ordered Hg<sub>0.25</sub>Zn<sub>0.75</sub>Se (P-43m, cubic); HSE06; calculated least direct gap: 1.61 eV; calculated band gap with spin-orbit coupling: 1.47 eV
Al<sub>2</sub>Co (Fm-3m, cubic), (311)-oriented surface, no spin; r2SCAN; surface energy: 1.6 J/m2
CuKTe<sub>2</sub> (P2<sub>1</sub>/c, monoclinic); HSE06; calculated band gap: 1.3 eV
MgHo<sub>2</sub>Ge<sub>2</sub> (P4/mbm, tetragonal); r2SCAN; volume: 22 Å³/atom
NbTi<sub>5</sub> (Cm, monoclinic); r2SCAN; net moment: 0.0 μB/atom
Cu2Ga2TeS3 (C2); r2SCAN; net moment: 0.0 μB/atom
TiNi<sub>4</sub>GeO<sub>8</sub> (F-43m, cubic); r2SCAN+U+rVV10; shear modulus: 80 GPa; Young's modulus: 213 GPa
cotunnite (PbCl2) (Pnma); HSE06; calculated least direct gap: 4.97 eV; vs experimental value: band gap = 4.86 eV (probably a direct gap, at an unstated temperature, from optical spectra, on microcrystals embedded in NaCl)
MgCu2Ga3 (P4mm), (100) surface; r2SCAN; surface energy: 1.0 J/m2
SnHgAg<sub>2</sub>TeSe<sub>3</sub> (Cm, monoclinic), start: HSE06; G0W0@HSE06; least direct gap by G0W0 from HSE06: 0.32 eV; excess of the least direct gap over the band gap by G0W0 from HSE06: 0.00 eV
C<sub>6</sub>N<sub>4</sub>S<sub>2</sub>Cl<sub>2</sub> (P2<sub>1</sub>/c, monoclinic); HSE06; calculated band gap: 3.2 eV
V<sub>3</sub>Ta<sub>2</sub>Si (P6<sub>3</sub>/mmc, hexagonal), (21-30)-oriented surface; r2SCAN; surface energy: 2.8 J/m2
In<sub>2</sub>SbS (P4/mmm, tetragonal), (210)-oriented surface; r2SCAN+rVV10; work function: 4.5 eV
monoclinic ScBiO<sub>3</sub>; r2SCAN; density: 7.28 g/cm³; energy above competing phases: 25 meV/atom; cohesive energy: 5.51 eV/atom
TaHfB<sub>4</sub> (P6/mmm, hexagonal), (0001)-oriented surface, slab: large; BEEF-vdW, on RPBE's structures; adsorption energy of H by BEEF-vdW: -1.01 eV
Sr3SnH2 (Cmcm); HSE06; energy of formation: -0.6 eV/atom
InLa<sub>3</sub>O<sub>6</sub> (Cmc2<sub>1</sub>, orthorhombic), (110)-oriented surface; G0W0@r2SCAN, with the vacuum from r2SCAN; electron affinity by G0W0: 1.55 eV; ionisation energy by G0W0 at the most stable face: 6.23 eV
cubic perovskite CsCdBr3 (Pm-3m); r2SCAN+rVV10; bulk modulus: 32 GPa
BeY<sub>2</sub>CaO<sub>5</sub> (P2<sub>1</sub>/c, monoclinic); r2SCAN; energy of formation: -3.4 eV/atom
Zn<sub>2</sub>NBr (Pna2<sub>1</sub>, orthorhombic); r2SCAN+rVV10; volume: 18 Å³/atom
Ti<sub>2</sub>ZrS (P4<sub>2</sub>/n, tetragonal); r2SCAN; shear modulus: 72 GPa; Young's modulus: 184 GPa
Hf<sub>5</sub>CN<sub>4</sub> (R-3m, rhombohedral), chlorine interstitial defect (Cl<sub>i</sub>); r2SCAN (remark: with one N atom pushed out of its site); volume that one added Cl atom takes up: 24.1 Å³
chalcopyrite SnZnP<sub>2</sub>; r2SCAN; bulk modulus: 74 GPa; vs experimental value: bulk modulus = 69.4 GPa (chalcopyrite, 298 K)
ordered In<sub>0.875</sub>Al<sub>0.125</sub>P (F-43m, cubic), chlorine interstitial defect (Cl<sub>i</sub>); r2SCAN+rVV10; volume that one added Cl atom takes up: 30.4 Å³; change of the cell's net moment with one Cl atom added: 0.00 μB
cubic Zr<sub>2</sub>C; r2SCAN; density: 6.16 g/cm³; energy above competing phases: -3 meV/atom; cohesive energy: 7.07 eV/atom; states at Fermi level: 0.29 per eV per atom
YHf2N3 (P63mc); r2SCAN; energy of formation: -1.9 eV/atom
ZrGeSi (Cmcm), (151) surface; r2SCAN; work function: 4.2 eV
ordered ZnTe<sub>0.75</sub>S<sub>0.25</sub> (P-43m, cubic); r2SCAN; electronic permittivity by r2SCAN: 7.32
Ca<sub>3</sub>Rb<sub>4</sub>F<sub>10</sub> (I4/mmm, tetragonal); r2SCAN+U ΔSCF, scaled to measurement; estimated energy of Eu²⁺'s lowest 4f-5d absorption: 2.98 eV
HgAu<sub>5</sub>Sr (I-4m2, tetragonal); r2SCAN; density: 14.47 g/cm³; cohesive energy: 3.14 eV/atom; states at Fermi level: 0.34 per eV per atom
ZrSc<sub>4</sub>N<sub>4</sub> (I4/m, tetragonal); r2SCAN+rVV10; net moment: 0.0 μB/atom
beta-PbO (Pbcm, orthorhombic), silver substitutional on lead (AgPb); the study of a defect (r2SCAN+rVV10, against HSE06's band edges); defect's formation energy in mid-gap, under the growth that favours it: 1.25 eV